At the optB88-vdW level, CrInPt2 [P4/mmm, #123] shows a maximum local spin moment of 3.527 μ_B.
At the LDA level, IrNbSi [F-43m, #216] shows a C44 of 109.5 GPa, a Poisson's ratio (Hill) of 0.324, a polycrystalline longitudinal sound velocity of 5.783 km/s, a transverse sound velocity v_t of the polycrystalline aggregate of 2.953 km/s and a Debye temperature Θ_D from the average sound velocity of 385.5 K.
At the PBEsol level, Br2Pb3S2 [C2/m, #12] shows a unit-cell parameter a of 13.84 Å, a lattice parameter b of 4.176 Å, a lattice parameter c of 7.836 Å, a D_calc of 6.308 g cm⁻³, a mean NN distance of 2.862 Å and a cell angle beta (conventional cell) of 100.6 degrees.
At the sX-LDA level, Cu3FS3Te [R3m, #160] shows a theoretical direct band gap of 2.080 eV and a m_h* (harmonic average over directions) of 0.620 m_0.
According to PBEsol, SrZrIrAl [F-43m] has a lowest zone-centre optic mode frequency (negative when imaginary) of 113.0 1/cm and a signed birefringence (n_ε − n_ω) of 0.000.
At the MGGAC level, NpSn3 [P4/mmm] shows a density of states within about 0.4 eV of the Fermi energy of 0.487 states/eV per atom and a maximum local spin moment of 3.800 μ_B. Experimentally, NpSn3 (AuCu3 type, Pm-3m) has an ordered moment of 0.29 μB (for Np, from Mössbauer effect, not neutrons).
According to BEEF-vdW, BrEu2P [R-3m, #166] has a total magnetic moment per atom of 3.50 μ_B/atom.
At the PBEsol level, Hf3In2 [R-3m] (at 2 GPa) shows a volume of 20.8 Å^3/atom.
According to r2SCAN+D3(BJ), Se2V [R3m, #160] (under 0.5 GPa) has a unit-cell parameter a of 3.324 Å, a lattice parameter c of 18.84 Å, a D_calc of 5.771 g cm⁻³, a mean NN distance of 2.486 Å and an average of the 3 shortest interatomic distances from the Se site of 2.486 Å.
According to PBEsol, Co6Cr8PdPt [P2/m, #10] (lattice fixed to that of Ti8Co6PdPt) has a density of states within about 0.4 eV of the Fermi energy of 1.128 states/eV per atom, a DOS spin polarization near E_F of 65.88 %, a polycrystalline shear modulus in the Voigt-Reuss-Hill approximation of 75.69 GPa, an E_VRH of 188.5 GPa, a maximum local spin moment of 2.401 μ_B and a Poisson's ratio (Hill) of 0.245.
At the Stillinger-Weber (force field) level, Hg3ZnTe4 [Pc] shows a transverse sound velocity v_t of the polycrystalline aggregate of 1.446 km/s and a Debye temperature Θ_D from the average sound velocity of 151.9 K.
At the PBEsol level, RuSn8 [P-62m, #189] shows a lowest zone-centre optic mode frequency (negative when imaginary) of 36.82 1/cm.
According to PBEsol, Ag7Au2 [I4/mmm, #139] has a volume of 16.7 Å^3/atom.
At the PBEsol level, D022 NbPd3 [I4/mmm, #139] (-3% biaxial strain parallel to (110)) shows a volume of 14.5 Å^3/atom. In the lab, unstrained NbPd3 (I4/mmm) shows a volume of 15.01 Å³/atom (diffraction).
At the LDA level, GaMn5 [Cmmm, #65] shows a density of states within about 0.2 eV of the Fermi energy of 1.159 states/eV per atom, a DOS spin polarization near E_F of 35.86 % and a maximum local spin moment of 2.285 μ_B.
According to r2SCAN+D3(BJ), Br4CuIn [C2/m, #12] (-1.2% biaxial strain parallel to (100)) has a theoretical direct band gap of 0.784 eV.
According to HISS, Cu2PtSc2 [I4/mmm, #139] has a theoretical E_gap of 0.00 eV.
At the LAK level, LiPtTaZn [F-43m, #216] shows an electron effective mass m* of 0.65 m_0.
At the BEEF-vdW level, CoTi8Zn3 [P4/mmm, #123] shows a total magnetic moment per atom of 0.02 μ_B/atom.
According to EAM (force field), AlTa5 [C2/m, #12] (under 9 GPa) (remark: doubtful: it relaxed to a cell whose proportions differ from the given one's by over 8%) has a volume of 17.2 Å^3/atom.
According to r2SCAN, ordered CaAl0.5Ga0.5N [I-4m2, #119] has a formation energy per atom of -0.92 eV/atom.
According to GFN1-xTB (tight binding), Al7As3P4 [R3m, #160] (remark: without LO-TO splitting) has a highest optical phonon frequency at Γ of 431 1/cm.
According to PBEsol, ordered Mg0.25Cd0.25Zn0.5Se0.5S0.5 [Cm, #8] (remark: without LO-TO splitting) has a highest optical phonon frequency at Γ of 349 1/cm.
At the TASK level, F6MnTc [Fm-3m, #225] (spin-polarized, FM) shows a maximum local spin moment of 4.683 μ_B.